Simulation summary

Crystal  Space group  Case  Theory  Remark  Result  measured
Cd₄SnSiO₈  P2/m  -  DD-RSH-CAM  -  theoretical smallest direct gap 3.080 eV  -
Ca₄Pd₃PtZn₂  C2  -  PET-OMat-S (machine-learned potential)  without LO-TO splitting  top zone-centre optical mode 210 cm⁻¹  -
C28H24N2O4S4  P-1  at 1.5 GPa  r2SCAN+D3(BJ)  -  V/N 9 Å^3/atom  C28H24N2O4S4 (P-1) at ambient pressure: volume 10.78 Å³/atom (296 K, diffraction)
NbMn2Ga  Fm-3m  spins alternating (110) planes  PBEsol  -  magnetization M 0.0 μB per atom  -